{"compound": "AlBaI7Zn", "space_group": "P1", "method": "r²SCAN+rVV10", "volume [Å³/atom]": 42.9}
{"compound": "AlPS4", "space_group": "I222", "method": "r²SCAN+rVV10", "volume [Å³/atom]": 24.3, "experiment": "AlPS4 (P222): volume = 23.99 Å³/atom (diffraction)"}
{"compound": "GaPSi2", "space_group": "Pmm2", "method": "DFT-r2SCAN", "volume [Å³/atom]": 20.2}
{"compound": "Cd2LaO6Sb", "space_group": "R-3", "method": "DFT-r2SCAN", "volume [Å³/atom]": 14.8}